Simulation summary

- TiAsCl in P3m1, sheet, 3 ML: PBE+D3(BJ) (remark: doubtful) CBM depth below vacuum 4.5 eV
- Bi3SbTe6, Sb(Bi)[0] defect (site 1 of 3) in a sheet, 20 atoms/cell: LDA CBM depth below vacuum 4.8 eV
- vanadium(III) oxychloride in Pmmn, sheet, 1L nanosheet: r2SCAN CBM depth below vacuum 5.4 eV
- KNaH2 in P4/mmm, (110) surface, 7.7 Å film: rSCAN CBM depth below vacuum 0.8 eV
- (100)-oriented chromium tantalate surface in Pmn21, d_slab = 9.1 Å: WC CBM depth below vacuum 4.6 eV
- (110)-oriented NbNO surface in I41md, d_slab = 8.4 Å: PBE CBM depth below vacuum 4.5 eV
- SiO2 in Cc, (010) surface, 13.2 Å film: HSE06@PBE CBM depth below vacuum 4.4 eV [measured: SiO2 (amorphous): electron affinity = 0.9 eV (298 K)]
- (001)-oriented orthorhombic tantalum(V) nitride surface, d_slab = 5.2 Å: LDA CBM depth below vacuum 4.9 eV
- Pb4AgO4Cl in P4/n, sheet, 1L nanosheet: rev-vdW-DF2 CBM depth below vacuum 3.0 eV
- (11-20)-oriented AlGaNP surface in P3m1, d_slab = 6.9 Å: LDA CBM depth below vacuum 3.8 eV
- (11-20)-oriented titanium dioxide surface in P6222, d_slab = 12.4 Å: HSE06 CBM depth below vacuum 3.6 eV [measured: TiO2 (rutile, P42/mnm): electron affinity = 4 eV (single crystal, vacuum-reduced n-type, derived using Au work function 4.9 eV, Au Schottky barrier height)]
- (11-20)-oriented Al2NP surface in P3m1, d_slab = 3.5 Å: HSE06 CBM depth below vacuum 2.7 eV
- potassium silver oxide KAgO2 in P21/c, (010)-oriented surface, d_slab = 5.6 Å: PBEsol CBM depth below vacuum 4.2 eV
- gallium antimonide, (110) film, around 9 angstroms thick, outermost antimony swapped out for bismuth: PBEsol CBM depth below vacuum 3.8 eV
- (11-20)-oriented ordered AlP0.5As0.5 surface in R3m, d_slab = 9.9 Å: PBE CBM depth below vacuum 4.6 eV
- tin cadmium fluoride SnCd2F6 in I4/mmm, (100)-oriented surface, d_slab = 4.0 Å: HSE06@PBE CBM depth below vacuum 3.8 eV
- HfSe2, sheet: HSE06 CBM depth below vacuum 4.8 eV
- (11-20)-oriented ordered Si0.5Ge0.25Sn0.25 surface in P3m1, 8.2 Å thick hydrogen-passivated film: PBE CBM depth below vacuum 3.4 eV
- yttrium scandium aluminum oxide Y2ScAlO6 in R-3, (11-20)-oriented surface, d_slab = 10.9 Å: LDA CBM depth below vacuum 2.7 eV
- tantalum vanadium oxide TaVO5 in P21/m, (010)-oriented surface, d_slab = 9.3 Å: HSE06 CBM depth below vacuum 4.8 eV
- tin hafnium oxide SnHfO4 in I41md, (110)-oriented surface, d_slab = 9.7 Å: revTPSS CBM depth below vacuum 5.2 eV
- (100)-oriented ZnSrNF surface in P4/nmm, d_slab = 3.7 Å: r2SCAN CBM depth below vacuum 1.9 eV
- (100)-oriented Ga3As2P surface in I-4m2, d_slab = 4.0 Å: PBE CBM depth below vacuum 3.7 eV
- (100)-oriented ordered Ge0.5Si0.5O2 surface in Pmn21, d_slab = 5.6 Å: PBE+D3(BJ) CBM depth below vacuum 5.2 eV
- (11-20)-oriented CuPt-ordered Ga0.5Al0.5As surface, d_slab = 6.1 Å: HSE06 CBM depth below vacuum 4.7 eV
- cadmium antimonide CdSb2 in Pna21, (100)-oriented surface, d_slab = 5.7 Å: r2SCAN CBM depth below vacuum 3.5 eV
- wurtzite CdS in P63mc, (11-20) surface, 8.3 Å film: LDA CBM depth below vacuum 4.6 eV [measured: CdS (P63mc): electron affinity = 4.5 eV (approximate value)]
- BiSbTe3 in R3m, sheet, 1 layer: HSE06@PBE (remark: doubtful) CBM depth below vacuum 4.1 eV
- CsCd4P3 in R-3m, (11-20) surface, 4.3 Å film: PBE+D3(BJ) CBM depth below vacuum 1.7 eV
- HfOS in P213, (001) surface, 11.3 Å film: LDA CBM depth below vacuum 3.2 eV
- (100)-oriented β-gallium(III) oxide surface, d_slab = 12.1 Å: LDA CBM depth below vacuum 5.7 eV [measured: electron affinity = 4 eV (single crystal, (100) face, photoemission spectroscopy)]
- (11-20)-oriented ordered GaP0.6As0.4 surface in R3m, d_slab = 5.9 Å: LDA CBM depth below vacuum 5.1 eV